First-principles data

At the PBE level, cubic nickel mercury oxide (Ni3HgO4) (Pm-3n) (remark: without LO-TO splitting) shows a highest optical phonon frequency at Γ of 489 cm⁻¹.
According to PBEsol, orthorhombic sodium lanthanum zirconium oxide (NaLaZr2O6) (Imm2) (remark: without LO-TO splitting) has a highest optical phonon frequency at Γ of 780 cm⁻¹.
According to GFN1-xTB (tight binding), zinc-blende AlAs (biaxially strained by -3% in the (001) plane) (remark: without LO-TO splitting) has a highest optical phonon frequency at Γ of 358 cm⁻¹. When unstrained AlAs (zinc blende, F-43m) is measured, the highest zone-centre phonon is 363 cm⁻¹ (Raman).
According to PET-OMat-S (machine-learned potential), orthorhombic AlGa2SbAs2 (Imm2) (remark: without LO-TO splitting) has a highest optical phonon frequency at Γ of 343 cm⁻¹.
According to PBE+D3(BJ), orthorhombic TiZrN2Br2 (Pmm2) (remark: without LO-TO splitting) has a highest optical phonon frequency at Γ of 675 cm⁻¹.
At the PET-OMat-S (machine-learned potential) level, hexagonal rubidium copper selenide (Rb5CuSe3) (P-62m) (biaxially strained by +2% in the (11-20) plane) (remark: without LO-TO splitting) shows a highest optical phonon frequency at Γ of 161 cm⁻¹.
At the PET-MAD-S 1.6 (machine-learned potential) level, TaGa3 (I4/mmm) (remark: without LO-TO splitting) shows a highest optical phonon frequency at Γ of 228 cm⁻¹.
At the PET-OMat-S (machine-learned potential) level, tetragonal Ba6N2PSb (P4/mmm) (remark: without LO-TO splitting) shows a highest optical phonon frequency at Γ of 352 cm⁻¹.
At the MACE-MPA-0 (machine-learned potential) level, trigonal lanthanum yttrium scandium oxide (LaYSc2O6) (P3m1) (remark: without LO-TO splitting) shows a highest optical phonon frequency at Γ of 612 cm⁻¹.
At the PBEsol level, δ-WN (P-6m2) (at 8 GPa) (remark: without LO-TO splitting) shows a highest optical phonon frequency at Γ of 509 cm⁻¹.
According to PET-OMat-S (machine-learned potential), tetragonal lithium silver chloride (LiAgCl2) (P4/mmm) (remark: without LO-TO splitting) has a highest optical phonon frequency at Γ of 199 cm⁻¹.
According to Tersoff (force field), hexagonal-diamond Ge (biaxially strained by +3.6% in the (10-10) plane) (remark: without LO-TO splitting) has a highest optical phonon frequency at Γ of 319 cm⁻¹. In experiments on unstrained Ge (4-layer polytype, P63/mmc), the highest zone-centre phonon is 299 cm⁻¹ (powder, Raman).
At the MACE-MPA-0 (machine-learned potential) level, orthorhombic lutetium yttrium aluminum oxide (LuYAl2O6) (Imm2) (remark: without LO-TO splitting) shows a highest optical phonon frequency at Γ of 747 cm⁻¹.
At the MACE-MPA-0+D3(BJ) (machine-learned potential) level, wurtzite LiCl (remark: without LO-TO splitting) shows a highest optical phonon frequency at Γ of 375 cm⁻¹. In the lab, LiCl (Fm-3m) shows a highest zone-centre phonon of 201 cm⁻¹ (film, far-infrared transmission).
At the LDA level, hexagonal InBN2 (P-6m2) (remark: without LO-TO splitting) shows a highest optical phonon frequency at Γ of 917 cm⁻¹.
At the PET-OMat-S (machine-learned potential) level, Cd2ZnS2Se (I-4m2) (remark: without LO-TO splitting) shows a highest optical phonon frequency at Γ of 281 cm⁻¹.
According to SevenNet-l3i5 (machine-learned potential), rhombohedral Ta-Nb-W-Mo compound TaNbW5Mo (R3m) (remark: without LO-TO splitting) has a highest optical phonon frequency at Γ of 188 cm⁻¹.
At the MACE-MPA-0+D3(BJ) (machine-learned potential) level, hexagonal WSi2 (P6222) (biaxially strained by -4.5% in the (0001) plane) (remark: without LO-TO splitting) shows a highest optical phonon frequency at Γ of 462 cm⁻¹. In the lab, WSi2 (I4/mmm) shows a highest zone-centre phonon of 450 cm⁻¹ (film, Raman scattering).
At the PBEsol level, HfTi2O6 (C222) (remark: without LO-TO splitting) shows a highest optical phonon frequency at Γ of 977 cm⁻¹.
At the PET-MAD-S 1.6 (machine-learned potential) level, hexagonal Na6SbBi (P-6m2) (under uniaxial strain of +2% in the [0001] direction, other dimensions fixed) (remark: without LO-TO splitting) shows a highest optical phonon frequency at Γ of 189 cm⁻¹.
According to LAK, delta-TaN (remark: without LO-TO splitting) has a highest optical phonon frequency at Γ of 378 cm⁻¹.
At the SevenNet-l3i5 (machine-learned potential) level, hexagonal lanthanum aluminum boride (LaAl2B) (P6222) (remark: without LO-TO splitting) shows a highest optical phonon frequency at Γ of 655 cm⁻¹.
According to optB88-vdW, NaBi (P4/mmm) (remark: without LO-TO splitting) has a highest optical phonon frequency at Γ of 165 cm⁻¹.
At the PBEsol level, L11 CuNi (at 4.5 GPa) (remark: without LO-TO splitting) shows a highest optical phonon frequency at Γ of 312 cm⁻¹.